According to DFT-PBE, the (001) surface of ZnSnO3 in C2/m (12.0 Å film) has an E_vac − E_CBM of 6.1 eV. According to DFT (LDA), a 2D slab of monoclinic NbWN₂I₂ in Cm, no. 8 (N = 2 layers) has a calculated band-gap energy of 0.0 eV. At the GFN1-xTB (tight binding) level, cubic Si₇Ge in P4̄3m, no. 215 shows a GH of 44.68 GPa, an aggregate Young's modulus Y (VRH) of 113.4 GPa, a mixing energy relative to Si and Ge in the Fd3̄m structure of -53.68 meV/atom, a ν_VRH of 0.269, a HV (empirical estimate) of 6.746 GPa and a speed of sound (longitudinal, polycrystalline) of 7.513 km s⁻¹. According to PET-MAD-S 1.6 (machine-learned potential), trigonal Sn₄CuAu₃ in P3̄m1, no. 164 has a Debye temperature from elastic constants of 172.0 K. According to GLLB-SC, a 2D slab of alpha-germanium monosulfide (N = 3 layers) has a calculated smallest valence-to-conduction band gap at the same k-point of 2.442 eV. As measured, bulk GeS (Pnma) has a smallest direct gap of 1.6 eV (single crystal, room-temperature absorption). At the DFT (LDA) level, Cd substituting for Ga in Ag2InGaTe4 in I-4 (1 in 4) shows a lattice parameter a of 6.308 Å, a c-axis lattice parameter of 12.35 Å, a doped-site bond distance d_avg, averaged over the 4 nearest neighbours of 2.755 Å and a ΔV/V (per-atom volumes) of 0.699 %. According to DFT (LDA), Ga at the Si position in orthorhombic WSiGe in Cmmm, no. 65 (on 1 of 12 sublattice sites) has a lattice parameter a of 4.581 Å, a lattice constant b of 7.973 Å, a c-axis lattice parameter of 4.577 Å, a doped-site bond distance d_avg, averaged over the 10 nearest neighbours of 2.671 Å and a ΔV/V (per-atom volumes) of 0.377 %. At the DFT-PBEsol level, Mg4Sn2SiGeN8 in P1 shows a ΔHf of -0.7 eV/atom. At the DFT-PBE level, rhombohedral GaAlAsSb in R3m, no. 160 shows a V/N of 27 Å³/atom. According to DFT-PBE, orthorhombic FeTeS in Pmn2₁, no. 31 has a V/N of 17 Å³/atom. At the r2SCAN+D3(BJ) level, orthorhombic lithium orthothioborate (Li₃BS₃) in Pnma, no. 62 shows a calculated width of the largest electronic gap close to EF of 3.432 eV and a calculated E_LUMO − E_HOMO of 3.432 eV. According to r2SCAN+rVV10, rhombohedral SnBiSbTe₄ in R3m, no. 160 has a hole effective mass mh* harmonically averaged over directions of 0.071 m₀.